First-principles data

TiPdSi (space group P-62m, #189) | r2SCAN+rVV10 | E<sub>form</sub> -0.85 eV/atom
NaBeSb (space group P4/nmm, #129) | HSE06 | volume per atom 21.2 Å³ per atom; vs expt.: NaBeSb (P63/mmc): volume 23.10 Å³/atom (diffraction)
Ba<sub>2</sub>GeTe<sub>2</sub>F<sub>2</sub> (space group P-4m2, #115) | PET-MAD-S 1.6 (machine-learned potential) (remark: without LO-TO splitting) | top zone-centre optical mode 242 cm^-1
Sr<sub>4</sub>BaTe<sub>5</sub> (space group I4/mmm, #139) | PET-OMat-S (machine-learned potential) | single-crystal elastic constant C44 13.71 GPa | ν (Hill average) 0.245 | longitudinal acoustic velocity (polycrystalline average) 3.455 km s⁻¹ | polycrystalline transverse sound velocity 2.007 km s⁻¹ | Θ<sub>D</sub> (elastic) 194.8 K
Cs2Rb2OI2 (space group I4/mmm) | DD-RSH-CAM | computed band gap E<sub>g</sub> 4.14 eV
ScGaAu2O6 (space group P2/m) | SevenNet-0 (machine-learned potential) | E<sub>form</sub> -1.38 eV/atom
HgCdSe2 (space group P3m1) | HSE06 | volume per atom 29.3 Å³ per atom
Sc2ZnGeO6 (space group R3), +3.6% shear strain between [11-20] and [1-100] | DD-PBE0 | computed min. direct gap 5.838 eV
Cd<sub>3</sub>HgSb<sub>4</sub>As<sub>4</sub> (space group R3m, #160) | r2SCAN-L | volume per atom 26.9 Å³ per atom
Zr<sub>4</sub>Ga<sub>3</sub>Si<sub>5</sub> (space group Cm, #8) | r2SCAN | volume per atom 17.3 Å³ per atom
LaCoP (space group I4<sub>1</sub>md, #109) | LDA | volume per atom 17.8 Å³ per atom
Al<sub>3</sub>AsSb<sub>2</sub> (space group I-4m2, #119), -2.4% biaxial strain in the (001) plane | PBEsol | strain energy per atom 9.038 meV atom⁻¹ | half-trace of the in-plane stress tensor (compression negative) -2.291 GPa
LaRhGa6 (space group P4/mmm) | optB88-vdW | volume per atom 19.6 Å³ per atom
Ca<sub>2</sub>IrAgN (space group P4/mmm, #123) | rev-vdW-DF2 | N(E) within ~0.4 eV of E<sub>F</sub> 0.386 states/eV per atom
bcc Mo | AM05 | computed band gap E<sub>g</sub> 0.00 eV; vs expt.: band gap 0 eV (a metal, no gap)
2H-barium nickelate, -2% uniaxial deformation along [0001] | HSE06 | lowest zone-centre optic mode frequency (negative when imaginary) 38.29 cm^-1
Ga<sub>3</sub>Al<sub>2</sub>AsBi<sub>4</sub> (space group Imm2, #44), on the lattice of Ga3Al2AsSb4 | r2SCAN (remark: without LO-TO splitting) | top zone-centre optical mode 342 cm^-1
PdPt<sub>5</sub>Sn<sub>2</sub> (space group I4/mmm, #139) | optB88-vdW | E<sub>form</sub> -0.40 eV/atom
Pb<sub>4</sub>SnTe<sub>5</sub> (space group I4/mmm, #139) | PBEsol | Θ<sub>D</sub> (elastic) 192.9 K
Cu<sub>2</sub>MoBr<sub>6</sub> (space group R-3, #148), +2.4% biaxial strain in the (0001) plane | PBEsol+SOC | N(E) within ~0.2 eV of E<sub>F</sub> 0.521 states/eV per atom | largest on-site spin moment 1.801 μB | largest single-atom μ<sub>orb</sub> (magnitude) 0.063 μB
HfTi<sub>2</sub>Li<sub>3</sub> (space group P4/mmm, #123) | PET-OMat-S (machine-learned potential) (remark: without LO-TO splitting) | top zone-centre optical mode 416 cm^-1
TaN (space group Pm-3m, #221) | PBEsol | N(E) within ~0.2 eV of E<sub>F</sub> 0.719 states/eV per atom | intraband plasma frequency ω<sub>p</sub> (isotropic average) 4.929 eV | mean ρ<sub>0</sub> × λ over crystal directions 8.228 10⁻¹⁶ Ω m²
MoNb$_{3}$CN$_{2}$ (space group Immm) | PBEsol | bulk modulus B<sub>0</sub> 303 GPa
Ti<sub>6</sub>WO<sub>12</sub> (space group R-3, #148) | r2SCAN | lowest zone-centre optic mode frequency (negative when imaginary) 128.9 cm^-1